First-principles data

| formula | symmetry | case | method | remark | result | measured |
|---|---|---|---|---|---|---|
| Ti₃Pd₃Ge₂Si | - | film, in (101̄0) orientation,, slab thickness of about 11 Å, indexed in the ordered cell, Ge atoms nearest the surface replaced with Ta | DFT-r2SCAN | - | DOS near EF (about ±0.2 eV) 0.961 states/eV per atom | - |
| monoclinic Pb₄SnSSe₄(010) | C2/m | 8.5 Å thin film | DFT-r2SCAN | - | E_vac − E_VBM 4.6 eV | - |
| trigonal YZr₃Al₈ | P3m1 | - | DFT-PBEsol | - | bulk modulus B0 109 GPa | - |
| Mg8AuAl2 | Immm | - | DFT-HSE06 | - | DOS near EF (about ±0.4 eV) 0.300 states/eV per atom | - |
| CsO4Br | I41/amd | - | BLYP | doubtful: it includes the strain energy of another functional's geometry | formation energy -0.3 eV per atom | - |
| Cu5Ge | Cmmm | - | DFT-r2SCAN | - | DOS near EF (about ±0.4 eV) 0.309 states/eV per atom | - |
| SrPb2F6 | Immm | (001) surface, 6.2 Å film | r²SCAN+rVV10+SOC | - | E_vac − E_VBM 6.4 eV | - |
| trigonal In₃Al₃P₅Sb | P3m1 | Ge_{Al} (site 2 of 3), site fraction 1/12 | DFT-r2SCAN | - | substitutional energy 1.9 eV | - |
| Sn5Te6 | C2/m | - | DFT-r2SCAN | - | DOS near EF (about ±0.4 eV) 0.478 states/eV per atom | - |
| tetragonal Ca₂TeF₂ | I4/mmm | La_{Ca}, site fraction 1/10 | DFT-PBEsol | - | calculated largest Eg near the Fermi energy 1.605 eV; calculated energy separation between the highest filled and lowest empty states 0.163 eV | - |
| trigonal Ba₂Rh | P3̄m1 | V_{Rh}⁰, supercell of 27 atoms, under barium-rich conditions | DFT-PBEsol | - | defect formation enthalpy ΔHf -0.8 eV | - |
| In6PAs3Sb2 | P-4m2 | - | DFT-HSE06 | - | calculated largest Eg near the Fermi energy 0.224 eV; calculated energy separation between the highest filled and lowest empty states 0.224 eV | - |
| In2Al3N5 | C2 | (100) surface, 7.3 Å film | DFT-PBEsol | - | CBM depth below vacuum 3.6 eV | - |
| orthorhombic AgCNS | Pnnm | Mg substituting for Ag, 1 in 8 | r²SCAN+rVV10 | - | calculated largest Eg near the Fermi energy 1.108 eV; calculated energy separation between the highest filled and lowest empty states 0.568 eV | AgCNS (C2/c): band gap = 3.4 eV (powder, nanostructure, diffuse reflectance) |
| monoclinic Co₂Pt₂Ni₃(100) | C2/m | 12.0 Å thin film | DFT-r2SCAN | - | E_surf 2.4 J/m² | - |
| K2HgGeI6 | R3 | - | PBEsol+D3(BJ) | - | calculated largest Eg near the Fermi energy 2.018 eV; calculated energy separation between the highest filled and lowest empty states 2.018 eV | - |
| rhombohedral magnesium hexafluorostannate (MgSnF₆) | R3̄ | - | HSE12 | - | calculated band gap Eg 8.4 eV | - |
| tetragonal Sc₂As(101) | P4/nmm | 13.9 Å thin film | DFT-PBEsol | - | vacuum work function 3.0 eV | - |
| Au2Bi3 | P63/mmc | - | DFT-r2SCAN | - | atomic volume 27 A^3/atom | - |
| RbScGeBr6 | P312 | (11-20) surface, 3.5 Å film | DFT-PBEsol | - | E_vac − E_VBM 6.2 eV | - |
| rhombohedral Sc₃Rh₄Zn(101̄0) | R3̄m | 3.8 Å thin film | DFT-r2SCAN | - | mean nearest-neighbour (NN) spacing 2.514 Å; z_max − z_min of the slab's atomic positions 2.850 Å; minimum distance between any two atoms 2.354 Å | - |
| rhombohedral BeCdZn₂S₄ | R3m | Cuᵢ⁰, supercell of 32 atoms | DFT-PBEsol | doubtful | M_tot per cell 0.221 Bohr magnetons; highest spin moment of any atom 0.018 Bohr magnetons | - |
| TiMnRh2 | P4/mmm | (110) surface, 4.3 Å film | DFT-r2SCAN | - | magnetization M 1.1 μ_B/atom | - |
| tetragonal Zn₂InAl₂ | I4/mmm | - | DFT-HSE06 | - | calculated band gap Eg 0.0 eV | - |